Task: estimate the r2SCAN meta-GGA result for cubic Ra2MgWO6 (Fm-3m).
Answer: average volume per atom 14 Å³ per atom

Task: estimate the r2SCAN meta-GGA result for LaFe3Si2 (P63/mmc).
Answer: average volume per atom 16 Å³ per atom

Task: estimate the r²SCAN+U result for triclinic MgTi2Si4O12 (P1).
Answer: average volume per atom 11 Å³ per atom

Q: What does r2SCAN meta-GGA give for monoclinic Na3Ca2RuO6 (C2/m)?
A: The average volume per atom is 13 Å³ per atom.

Task: estimate the r2SCAN meta-GGA result for YMg4Pt5 (P4/mmm).
Answer: average volume per atom 17 Å³ per atom

Task: estimate the r2SCAN meta-GGA result for monoclinic K2AuOH (P2_1/m).
Answer: average volume per atom 23 Å³ per atom

Q: What does r2SCAN meta-GGA give for rhombohedral Ir2Ge3 (R-3c)?
A: The average volume per atom is 18 Å³ per atom.

Task: estimate the r²SCAN+U+rVV10 result for KV2Br6 (C2/m).
Answer: average volume per atom 30 Å³ per atom

Q: What does r2SCAN meta-GGA give for rhombohedral Li4Mn3TaS8 (R-3m)?
A: The average volume per atom is 17 Å³ per atom.

Q: What does r2SCAN meta-GGA give for orthorhombic Ti3Ni2Ir (Cmmm)?
A: The average volume per atom is 14 Å³ per atom.

Q: What does r2SCAN meta-GGA give for orthorhombic Ba4MgAu3 (Pmm2)?
A: The average volume per atom is 36 Å³ per atom.

Q: What does r2SCAN meta-GGA give for tetragonal Sc3Cu2Zn (P4/mmm)?
A: The average volume per atom is 17 Å³ per atom.

Task: estimate the r2SCAN meta-GGA result for tetragonal Ni5InTe (P4/mmm).
Answer: average volume per atom 14 Å³ per atom

Q: What does r2SCAN meta-GGA give for monoclinic Ba3AgSn (P2_1/m)?
A: The average volume per atom is 41 Å³ per atom.

Q: What does r²SCAN+U+rVV10 give for CsPb2VI8 (P-1)?
A: The average volume per atom is 41 Å³ per atom.

Q: What does r2SCAN meta-GGA give for monoclinic Cr2Mn4Ga3C3 (C2/c)?
A: The average volume per atom is 12 Å³ per atom.

Q: What does r2SCAN meta-GGA give for monoclinic FrCaAsO4 (P2_1/m)?
A: The average volume per atom is 19 Å³ per atom.

Q: What does r2SCAN meta-GGA give for orthorhombic BaAg3Ga (Imma)?
A: The average volume per atom is 25 Å³ per atom.

Q: What does r²SCAN+rVV10 give for Ba3Sn2As4 (P21/c)?
A: The average volume per atom is 33 Å³ per atom.
As measured, it has a volume of 32.65 Å³/atom (diffraction).

Task: estimate the r²SCAN+rVV10 result for monoclinic RbNaSrBr4 (P2_1/m).
Answer: average volume per atom 35 Å³ per atom

Task: estimate the r²SCAN+U result for monoclinic Na3CaMgCr3Si8O24 (P2).
Answer: average volume per atom 11 Å³ per atom

Q: What does r2SCAN meta-GGA give for hexagonal TiRhAs (P-62m)?
A: The average volume per atom is 15 Å³ per atom.
As measured, TiRhAs (Pnma) has a volume of 14.88 Å³/atom (diffraction).

Q: What does r2SCAN meta-GGA give for tetragonal VPdPt14 (P4/mmm)?
A: The average volume per atom is 15 Å³ per atom.

Q: What does r²SCAN+rVV10 give for triclinic C16H13Cl2P (P-1)?
A: The average volume per atom is 11 Å³ per atom.

Q: What does r²SCAN+U give for trigonal LaYNpO6 (P-31c)?
A: The average volume per atom is 16 Å³ per atom.

Q: What does r²SCAN+rVV10 give for triclinic RbNbH2Cl8 (P-1)?
A: The average volume per atom is 26 Å³ per atom.

Q: What does r2SCAN meta-GGA give for tetragonal ScPt5Sb (P4/mmm)?
A: The average volume per atom is 17 Å³ per atom.

Task: estimate the r2SCAN meta-GGA result for Ni7Al12 (P-1).
Answer: average volume per atom 13 Å³ per atom

Task: estimate the r2SCAN meta-GGA result for Sc2GaAl (Pmma).
Answer: average volume per atom 19 Å³ per atom

Task: estimate the r²SCAN+rVV10 result for CsK2AgBr4 (Cmcm).
Answer: average volume per atom 36 Å³ per atom

Task: estimate the r2SCAN meta-GGA result for trigonal CaNi2P2 (P-3m1).
Answer: average volume per atom 16 Å³ per atom

Task: estimate the r²SCAN+U result for rhombohedral Rb6NpO6 (R-3).
Answer: average volume per atom 22 Å³ per atom